We ran DFT-r2SCAN on IrTi$_3$O (No. 63) and found that its Drude plasma frequency is 3.22 eV, its root-mean-square Fermi velocity is 2.83 ×10⁵ m/s, its resistivity–mean free path product (ρλ) is 14.4 ×10⁻¹⁶ Ω m², its smallest principal plasma frequency is 2.82 eV, its largest principal value of ω$_p$ is 3.59 eV and its product of resistivity and electron mean free path along the most favourable axis is 12.4 ×10⁻¹⁶ Ω m².
We ran DFT-r2SCAN on Hf4In3 (P6/mmm) and found that its real part of the dielectric constant at a wavelength of 633 nm is 4.0 and its ε″(633 nm) is 20.
We ran r²SCAN+rVV10 on RuSe2 (P21/m) and found that its electron effective mass along c is 0.98 m_0, its m$_e$* along b is 1.0 m_0 and its effective mass of electrons along the crystallographic a axis is 1.8 m_0.
When IrAgCs$_2$F$_6$ (No. 225) is calculated with DFT-r2SCAN, the computed smallest direct gap is 2.01 eV and the computed band gap with SOC is 1.67 eV.
We ran r²SCAN+U on Nb$_2$Fe$_4$O$_9$ (No. 9) and found that its elastic constant C$_{11}$ is 247 GPa, its elastic constant C$_{12}$ is 139 GPa, its elastic constant C$_{13}$ is 121 GPa, its elastic constant C$_{22}$ is 244 GPa, its elastic constant C$_{23}$ is 117 GPa and its elastic constant C$_{33}$ is 242 GPa.
We ran r²SCAN+rVV10 on CdYCsTe$_3$ (No. 63) and found that its tellurium 5s band centre (filled states only, valence band top at zero) is -10.46 eV, its electron occupation of the 5p subshell per tellurium atom is 4.9 and its tellurium 5p band centre (filled states only, valence band top at zero) is -1.79 eV.
We ran DFT-r2SCAN on PtHf$_2$N (No. 63) and found that its computed bandgap energy is 0.0 eV.
We ran DFT-HSE06 on Mg$_2$SiS$_4$ (No. 121) and found that its computed bandgap energy is 4.8 eV.
We ran r²SCAN+rVV10 on C$_{14}$H$_6$BiClN$_2$O$_4$ (No. 2) and found that its elastic constant C$_{45}$ is 3.4 GPa, its elastic constant C$_{46}$ is 2.0 GPa and its elastic constant C$_{56}$ is -0.3 GPa.
When Tc$_2$ZnSr$_3$O$_9$ (No. 164) is calculated with DFT-r2SCAN, the magnetic moment is 0.0 μB per atom.
When Rh$_4$TiY$_2$P$_3$ (No. 115) is calculated with DFT-r2SCAN, the Drude plasma frequency is 2.06 eV, the root-mean-square Fermi velocity is 2.30 ×10⁵ m/s, the resistivity–mean free path product (ρλ) is 28.5 ×10⁻¹⁶ Ω m², the smallest principal plasma frequency is 2.03 eV, the largest principal value of ω$_p$ is 2.07 eV and the product of resistivity and electron mean free path along the most favourable axis is 27.9 ×10⁻¹⁶ Ω m².
We ran r²SCAN+U+rVV10 shifted to the HSE06 gap on GaMnICl$_4$ (No. 12) and found that its long-wavelength limit of the optical refractive index n$_∞$ is 1.81, its ion-clamped dielectric constant is 3.26, its refractive index n (λ = 589 nm) is 1.85, its optical anisotropy Δn in the long-wavelength limit is 0.123, its birefringence (λ = 589 nm) is 0.144 and its Abbe number is 26.
When CrAgSrSe$_3$ (No. 11) is calculated with DFT-r2SCAN, the energy above hull (E$_{hull}$) is 78 meV atom⁻¹, the cohesive energy is 3.72 eV atom⁻¹ and the ρ$_{calc}$ is 5.90 g/cc.
We ran r²SCAN+rVV10 on C$_2$H$_5$N$_4$Cl (No. 4) and found that its elastic constant C$_{46}$ is 0.6 GPa.
We ran DFT-r2SCAN on Y2Cu3Zn (Cm) and found that its elastic constant C$_{44}$ is 22.0 GPa, its elastic constant C$_{55}$ is 27.0 GPa, its elastic constant C$_{66}$ is 22.7 GPa, its elastic constant C$_{15}$ is 5.3 GPa, its elastic constant C$_{25}$ is 12.4 GPa and its elastic constant C$_{35}$ is -1.7 GPa.
We ran DFT-r2SCAN on Mg2Ni3Al9 (C2/c) and found that its G-modulus is 52.6 GPa, its Young's modulus is 136 GPa, its Poisson's ratio is 0.29, its ρ$_{calc}$ is 3.72 g/cc, its incompressibility K is 107 GPa and its elastic anisotropy (universal index) is 0.52.
We ran DFT-r2SCAN on IrRu$_3$Sc$_2$ (No. 194) and found that its average net Bader charge per Sc atom is 1.61 e, its average net Bader charge per Ru atom is -0.66 e and its average net Bader charge per Ir atom is -1.26 e.
We ran r²SCAN+rVV10 on La$_6$SiAs$_2$Te$_3$ (No. 12) and found that its Fermi-level DOS projected onto La 5d orbitals (per eV per La atom) is 0.60, its Fermi-level DOS projected onto La 4f orbitals (per eV per La atom) is 0.077, its Fermi-level DOS projected onto Si 3p orbitals (per eV per Si atom) is 0.12, its Fermi-level DOS projected onto As 4s orbitals (per eV per As atom) is 0.002, its Fermi-level DOS projected onto As 4p orbitals (per eV per As atom) is 0.059 and its Fermi-level DOS projected onto Te 5s orbitals (per eV per Te atom) is 0.002.
When Mo$_2$VSi (No. 40) is calculated with DFT-r2SCAN, the electric field gradient V$_{zz}$ at V is -0.80 ×10²¹ V/m², the V-site field-gradient asymmetry parameter is 0.61, the absolute value of the nuclear quadrupole coupling constant of vanadium is 1.00 MHz, the highest ν$_{NQR}$(V) is 0.206 MHz, the electric field gradient V$_{zz}$ at Si is 0.56 ×10²¹ V/m² and the Si-site field-gradient asymmetry parameter is 0.45.
We ran DFT-r2SCAN on Ga$_4$IrNiSr$_2$ (No. 38) and found that its volume-specific absorption cross-section σ$_{abs}$/V of a small sphere in H₂O (400–700 nm) is 26 μm²/μm³ and its volume-specific absorption cross-section σ$_{abs}$/V of a small sphere in H₂O (700–1350 nm) is 5.5 μm²/μm³.
When C$_{26}$H$_{24}$Br$_2$CoN$_4$O$_8$ (No. 2) is calculated with r²SCAN+rVV10, the computed bandgap energy is 1.7 eV.
We ran DFT-r2SCAN on Al$_2$Ca$_5$ (No. 166) and found that its Fermi-level DOS projected onto Ca 3d orbitals (per eV per Ca atom) is 0.18 and its Fermi-level DOS projected onto Al 3p orbitals (per eV per Al atom) is 0.44.
When AgCuSc (No. 107) is calculated with DFT-r2SCAN, the formation energy from the elements is -0.2 eV atom⁻¹.
When MnBa$_3$Sb$_2$O$_9$ (No. 15) is calculated with r²SCAN+U, the maximum integrated spin magnetization within an atomic sphere is 4.21 μ_B and the min E(other magnetic orders) − min E(altermagnetic orders) is -12 meV per magnetic atom. As measured, it has an ordered moment of 4.08 μB (for Mn, 2.3 K, powder neutron diffraction).